Calculations on Ag2 Nb1 O6 Ta1 (R3, rhombohedral) with r²SCAN yield a mean atomic volume of 12 Å^3/atom.

With r²SCAN, we obtain for Mg1 S1 Se1 Zn1 (P2/m, monoclinic) a mean atomic volume of 18 Å^3/atom.

With r²SCAN, we obtain for Ag2 F6 Tc1 (P-3m1, trigonal) a mean atomic volume of 13 Å^3/atom.

Calculations on C10H24P2O4 (C2/m, monoclinic) (+1% uniaxial strain along [001]) with rVV10 yield a mean atomic volume of 9 Å^3/atom.

As measured, unstrained FeSi2 (Cmce) has a volume of 12.54 Å³/atom (diffraction). Calculations on beta-FeSi2 (-1.5% biaxial strain in the (100) plane) with HSE06 yield a mean atomic volume of 12 Å^3/atom.

With PET-MAD-S 1.6 (machine-learned potential), we obtain for Nb1 Rh1 V4 (F-43m, cubic) (+1.5% uniaxial strain along [001]) a mean atomic volume of 14 Å^3/atom.

Calculations on Cd1 Cu2 S4 Sn1 (Pmm2, orthorhombic) with PBEsol yield a mean atomic volume of 21 Å^3/atom.

Calculations on Pb7 S2 Se1 Te4 (R3m, rhombohedral) with r²SCAN yield a mean atomic volume of 32 Å^3/atom.

With PBEsol, we obtain for Co1 Mn3 (P-4m2, tetragonal) a mean atomic volume of 10 Å^3/atom.

With PBEsol, we obtain for Cs1 Gd1 O2 (P6_3/mmc, hexagonal) (+3% biaxial strain in the (0001) plane) a mean atomic volume of 19 Å^3/atom.

With PET-OMat-S (machine-learned potential), we obtain for Ba2 Bi5 In1 (I4mm, tetragonal) (-1.2% uniaxial strain along [110]) a mean atomic volume of 35 Å^3/atom.

With PBEsol, we obtain for B4 Pu1 Ru1 (Cmmm, orthorhombic) (+3% uniaxial strain along [010]) (remark: not the ground state) a mean atomic volume of 10 Å^3/atom.

Experimentally, Pb3 Y1 (Pm-3m) has a volume of 28.05 Å³/atom (diffraction). With WC, we obtain for Pb3 Y1 (Pm-3m, cubic) a mean atomic volume of 28 Å^3/atom.

Calculations on Br1 Ca1 O6 Rh1 (P312, trigonal) (-2.4% biaxial strain in the (0001) plane) with HSE06 yield a mean atomic volume of 12 Å^3/atom.

Experiment gives Ti2Ga (P63/mmc) a volume of 16.15 Å³/atom (diffraction). Calculations on Ti2Ga (Cmcm) with r²SCAN yield a mean atomic volume of 16 Å^3/atom.

In experiments on B1 W2 (I4/mcm) at ambient pressure, the volume is 12.26 Å³/atom (diffraction). Calculations on B1 W2 (I4/mcm, tetragonal) (at 3 GPa) with HSE06 yield a mean atomic volume of 12 Å^3/atom.

In the lab, C8H5ClN4 (P-1) at ambient pressure shows a volume of 11.48 Å³/atom (187 K, diffraction). Calculations on C8H5ClN4 (P-1, triclinic) (at 1.5 GPa) with r2SCAN+D3(BJ) yield a mean atomic volume of 10 Å^3/atom.

With OFR2, we obtain for Cd1 Se2 Sn2 Te1 (I4/mmm, tetragonal) a mean atomic volume of 27 Å^3/atom.

In experiments on Fe1 Sn2 (I4/mcm), the volume is 18.92 Å³/atom (295 K, diffraction). Calculations on Fe1 Sn2 (Fddd, orthorhombic) with r²SCAN yield a mean atomic volume of 20 Å^3/atom.

Calculations on As2 Ca1 Ni2 (P4/nmm, tetragonal) with r²SCAN yield a mean atomic volume of 16 Å^3/atom.

In experiments on unstrained Ti2Sn (P63/mmc), the volume is 17.81 Å³/atom (diffraction). Calculations on Ti2Sn (P63/mmc) (-1.5% uniaxial strain along [11-20]) with HISS yield a mean atomic volume of 18 Å^3/atom.

Calculations on Al1 Ga1 N2 (P3m1, trigonal) (P3m1 order with 25% unlike pairs) with r²SCAN yield a mean atomic volume of 11 Å^3/atom.

With PBEsol, we obtain for InGa6As6Sb (R3m) (at 8 GPa) a mean atomic volume of 22 Å^3/atom.

With rev-vdW-DF2, we obtain for HfSe3 (P21/m) (-3% biaxial strain in the (001) plane) a mean atomic volume of 22 Å^3/atom.

With HSE06, we obtain for Zn7Cu (Fmmm) (-4.5% biaxial strain in the (010) plane) a mean atomic volume of 14 Å^3/atom.

With PBEsol, we obtain for Co1 Ni3 Si2 (P-6m2, hexagonal) a mean atomic volume of 11 Å^3/atom.

With CHGNet 0.3.0+D3(BJ) (machine-learned potential), we obtain for Ga1 O4 V1 (C2/m, monoclinic) a mean atomic volume of 12 Å^3/atom.

Calculations on Cd3 S4 Se4 Zn5 (P3m1, trigonal) (at 2 GPa) with HSE06 yield a mean atomic volume of 23 Å^3/atom.

Calculations on Al3 S4 (Fd-3m, cubic) with OFR2 yield a mean atomic volume of 18 Å^3/atom.

In experiments on Mn4 N1 (Pm-3m), the volume is 11.57 Å³/atom (diffraction). Calculations on Mn4 N1 (Pm-3m, cubic) with r²SCAN (remark: doubtful) yield a mean atomic volume of 13 Å^3/atom.

With PBEsol, we obtain for Ba3 O4 Sn1 (Pmm2, orthorhombic) a mean atomic volume of 19 Å^3/atom.

Experimentally, Cd1 O1 (Fm-3m) has a volume of 12.94 Å³/atom (diffraction). Calculations on Cd1 O1 (R3m, rhombohedral) with LDA yield a mean atomic volume of 16 Å^3/atom.